## MnB2 (space group P6/mmm)
DFT-HSE06 results
remark: not the ground state
electronic density of states near the Fermi level (within about 0.4 eV): 0.247 states/eV per atom
spin polarization around the Fermi energy: 49.83 %
maximum atom-resolved spin moment: 2.999 Bohr magnetons
experiment: ordered moment 2.6 μB (powder, for Mn, neutron diffraction)

## PtSe2 (space group Pa-3)
WC results
electronic density of states near the Fermi level (within about 0.4 eV): 0.592 states/eV per atom

## CoPdB2 (space group Pmc21), 1 + 1 superlattice
DFT-r2SCAN results
electronic density of states near the Fermi level (within about 0.4 eV): 0.475 states/eV per atom
Hill shear modulus: 88.77 GPa
Young's modulus (Voigt–Reuss–Hill average): 237.1 GPa
max. Γ phonon freq. (computed cell): 813.1 cm^-1
VRH Poisson's ratio: 0.335
longitudinal wave speed c_L in a polycrystal: 6.473 km s⁻¹

## HfTiGe (space group P4/mbm), 1 + 1 superlattice
DFT-r2SCAN results
remark: doubtful: the average over energy may be far from the value at the Fermi level itself, and can even change the other way
electronic density of states near the Fermi level (within about 0.4 eV): 0.474 states/eV per atom

## WV4Al (space group F-43m)
rMS-RPBEl results
electronic density of states near the Fermi level (within about 0.4 eV): 1.190 states/eV per atom

## Ir2Rh4Al3Ga3 (space group Pmmm), 2 + 2 superlattice
DFT-r2SCAN results
electronic density of states near the Fermi level (within about 0.4 eV): 0.353 states/eV per atom

## Mo6MgCd (space group Pm-3), 1 + 1 superlattice
r2SCAN+D3(BJ)-ATM+SOC results
remark: doubtful: the average over energy may be far from the value at the Fermi level itself, and can even change the other way
electronic density of states near the Fermi level (within about 0.4 eV): 0.519 states/eV per atom

## Eu2Ir3Pt (space group R-3m)
DFT-r2SCAN results
electronic density of states near the Fermi level (within about 0.4 eV): 2.216 states/eV per atom
spin polarization around the Fermi energy: 80.46 %
maximum atom-resolved spin moment: 6.421 Bohr magnetons

## Ag8InSbBi2 (space group P-4m2), 1 + 1 superlattice
DFT-r2SCAN results
electronic density of states near the Fermi level (within about 0.4 eV): 0.348 states/eV per atom

## CaMgCu2 (space group P4/mmm)
DFT (LDA) results
electronic density of states near the Fermi level (within about 0.4 eV): 0.435 states/eV per atom

## C15 NbCr2
vdW-DF3-opt1 results
electronic density of states near the Fermi level (within about 0.4 eV): 1.139 states/eV per atom

## MnCoPt2 (space group P4/mmm)
DFT-PBEsol results
remark: not the ground state
electronic density of states near the Fermi level (within about 0.4 eV): 1.200 states/eV per atom
spin polarization around the Fermi energy: 2.24 %
maximum atom-resolved spin moment: 3.148 Bohr magnetons
orbital moment of the most magnetic element: 0.064 Bohr magnetons